LuAu2 in I4/mmm, tetragonal by HSE => formation energy -0.87 eV per atom
ThOTe in P4/nmm by LAK (remark: it relaxed far from the starting structure) => formation energy -2.89 eV per atom
OsTe2 in Pa-3, cubic, r2SCAN-optimized structure by PBEsol-1/2 => calculated least direct gap 1.02 eV
fcc Ca by PBE0 => volume 43.7 Å³ per atom; vs measured: volume = 43.63 Å³/atom (299 K, diffraction)
CaMg2 in P63/mmc, hexagonal by B3LYP => lattice constant a 6.210 Å, lattice constant c 10.261 Å; vs measured: a = 6.22, c = 10.1 Å (MgZn2 type (C14))
BaSnS2 in P21/c by PBE+D3 => lattice constant a 6.085 Å, lattice constant b 12.079 Å, lattice constant c 6.226 Å, cell angle β 96.84 degrees; vs measured: a = 6.092, b = 12.162, c = 6.246 Å (monoclinic, P21/c setting, powder XRD, on the paper's own axes)
Ag2VI3O11 in Pbca, orthorhombic by r²SCAN+D4 => formation energy -0.78 eV per atom
cubic FeS2 by r²SCAN+D3 => electronic permittivity 15.1; vs measured: electronic permittivity = 19.8 (298 K)